{"compound": "IrNiCuAl", "system": "film, in (110) orientation,, with a thickness of about 8 Å", "method": "LDA", "calculated E_gap [eV]": 0.0}
{"compound": "FePb2", "space_group": "I4/mcm", "method": "mBEEF", "magnetization M [μB per atom]": 0.9}
{"compound": "Mo3Co3Al2", "space_group": "R32", "system": "Cu substituting for Al, 1 in 8", "method": "PBEsol", "substitutional energy [eV]": 1.0}
{"compound": "Sc2MoO6", "space_group": "P42/mnm", "method": "SCAN+rVV10", "direction-averaged hole mass mh (harmonic mean) [m₀]": 2.238}
{"compound": "orthorhombic SiP2", "space_group": "Pnma, orthorhombic", "system": "ultrathin sheet, 3 ML", "method": "rVV10", "CBM effective mass [m₀]": 0.24}
{"compound": "ScSeCl", "system": "Cl_Se^0 in a sheet, supercell of 36 atoms", "method": "r2SCAN", "thickness between the outermost atoms [Å]": 5.430, "mean radial displacement of the defect's first coordination shell (positive outward) [Å]": 0.074, "greatest distance moved by any host atom [Å]": 0.102}
{"compound": "rhombohedral Ti2InS(11-20)", "space_group": "R3m, rhombohedral", "system": "6.7 Å slab", "method": "r2SCAN", "calculated E_gap [eV]": 0.0}
{"compound": "Cu4ZrS4", "space_group": "I-42m", "system": "(001) surface, 21.4 Å film", "method": "HSE06", "mean distance to the closest neighbouring atom [Å]": 2.347, "z_max − z_min of the slab's atomic positions [Å]": 19.00, "shortest interatomic contact [Å]": 2.267}
{"compound": "cubic TaO(110)", "space_group": "Pm-3m, cubic", "system": "12.8 Å slab", "method": "AM05", "D(E) averaged from about 0.2 eV below to about 0.2 eV above EF [states/eV per atom]": 0.482}
{"compound": "Ga2TeSe", "space_group": "P2/m", "method": "HSE06+D3", "average nearest-neighbor distance around Se (CN = 3) [Å]": 2.485}
{"compound": "Nb4C2SiSn", "space_group": "P-6m2", "system": "neutral Si-on-Sn antisite, 32-atom cell", "method": "PBEsol", "D(E) averaged from about 0.4 eV below to about 0.4 eV above EF [states/eV per atom]": 0.470}
{"compound": "Sn2Ge5Si", "space_group": "Pm", "system": "neutral Sn vacancy (next to 2 Ge and 2 Si), 32-atom cell", "method": "SOGGA", "D(E) averaged from about 0.4 eV below to about 0.4 eV above EF [states/eV per atom]": 0.246}
{"compound": "rhombohedral Y2Rh3Si", "space_group": "R-3m, rhombohedral", "system": "B_i^0, supercell size: 24 atoms, reference: pure elements", "method": "HSE06", "remark": "doubtful: it includes the strain energy of another functional's geometry", "energy of formation [eV]": 1.3}
{"compound": "monoclinic Ba2CdB2O6(100)", "space_group": "C2/m, monoclinic", "system": "12.7 Å slab", "method": "HSE03", "conduction band minimum below the vacuum level [eV]": 1.1}
{"compound": "NbRu5NiAl5", "space_group": "I-4m2", "system": "neutral Al vacancy (site 3 of 3), 24-atom cell, from the pure elements", "method": "r2SCAN", "energy of formation [eV]": 4.3}
{"compound": "tetragonal MoNiAu2", "space_group": "P4mm, tetragonal", "method": "HSE12", "D(E) averaged from about 0.2 eV below to about 0.2 eV above EF [states/eV per atom]": 0.515, "mean magnitude of the group velocity on the Fermi surface [10⁵ m/s]": 5.385}
{"compound": "monoclinic Cu2GeTe3", "space_group": "Cm, monoclinic", "system": "Pb_Ge, site fraction 1/5", "method": "HSE06", "D(E) averaged from about 0.4 eV below to about 0.4 eV above EF [states/eV per atom]": 0.132}
{"compound": "monoclinic ordered Cs0.5K0.5O", "space_group": "C2/c, monoclinic", "system": "V_Cs^0, supercell of 32 atoms", "method": "HSE06", "remark": "doubtful: the cell's symmetry or starting geometry may have kept it from a lower structure", "calculated widest band gap in the vicinity of the Fermi level [eV]": 2.887, "calculated energy separation between the highest filled and lowest empty states [eV]": 0.178, "largest on-site spin moment [μ_B]": 0.201}
{"compound": "orthorhombic LaNiAu2(001)", "space_group": "Cmcm, orthorhombic", "system": "3.7 Å slab", "method": "r2SCAN+rVV10", "surface energy per unit area [J m-2]": 1.6}
{"compound": "tetragonal KNa2VO4", "space_group": "I-42m, tetragonal", "method": "PET-OMat-S+D3(BJ) (machine-learned potential)", "remark": "without LO-TO splitting", "highest Γ-point phonon frequency [cm^-1]": 793}
{"compound": "tetragonal Y3PdCu2", "space_group": "P4/mmm, tetragonal", "method": "r2SCAN+SOC", "formation energy [eV atom⁻¹]": -0.5}
{"compound": "cubic TiCu2Ga", "space_group": "Fm-3m, cubic", "method": "LDA", "remark": "doubtful: it includes the strain energy of another functional's geometry", "formation energy [eV atom⁻¹]": -0.3}
{"compound": "orthorhombic NiSeO3", "space_group": "Pnma, orthorhombic", "method": "HSE06", "remark": "not the ground state", "largest on-site spin moment [μ_B]": 1.770, "experiment": "ordered moment 2.11 μB (for Ni, 2.3 K, neutron powder diffraction)"}
{"compound": "Hf2MoPd", "space_group": "P4/mmm", "system": "(110) surface, 7.0 Å film", "method": "r2SCAN", "D(E) averaged from about 0.2 eV below to about 0.2 eV above EF [states/eV per atom]": 1.003}
{"compound": "tetragonal CrIr4(001)", "space_group": "I4/m, tetragonal", "system": "9.4 Å slab", "method": "r2SCAN+rVV10", "remark": "doubtful: it includes the strain energy of another functional's geometry", "surface energy per unit area [J m-2]": 3.2}
{"compound": "Y2InP", "space_group": "R-3m", "system": "(11-20) surface, 3.9 Å film", "method": "HISS", "remark": "doubtful: it includes the strain energy of another functional's geometry", "surface energy per unit area [J m-2]": 1.2}
{"compound": "hexagonal ScCu2Al3", "space_group": "P6/mmm, hexagonal", "method": "r2SCAN", "D(E) averaged from about 0.4 eV below to about 0.4 eV above EF [states/eV per atom]": 0.277}
{"compound": "hexagonal YNbN2", "space_group": "P63/mmc, hexagonal", "method": "r2SCAN", "length of lattice vector a [Å]": 3.188, "c-axis length [Å]": 11.06, "mass density [g/cm3]": 7.156, "mean distance to the closest neighbouring atom [Å]": 2.280, "shortest interatomic contact [Å]": 2.256}
{"compound": "tetragonal HfVGe(100)", "space_group": "P4/nmm, tetragonal", "system": "11.0 Å slab", "method": "r2SCAN", "mean distance to the closest neighbouring atom [Å]": 2.604, "z_max − z_min of the slab's atomic positions [Å]": 9.446, "shortest interatomic contact [Å]": 2.518}
{"compound": "tetragonal Sr2Pt4Zn3In", "space_group": "P-4m2, tetragonal", "system": "Sn_In, site fraction 1/4", "method": "HSEsol", "D(E) averaged from about 0.4 eV below to about 0.4 eV above EF [states/eV per atom]": 0.294}
{"compound": "GaAlP2", "space_group": "R-3m", "system": "(11-20) surface, 7.7 Å film", "method": "r2SCAN+rVV10", "ionization energy [eV]": 5.4}
{"compound": "tetragonal HfNb2Si2(100)", "space_group": "P4/mbm, tetragonal", "system": "3.4 Å slab", "method": "PET-OMat-S (machine-learned potential)", "surface energy per unit area [J m-2]": 2.5}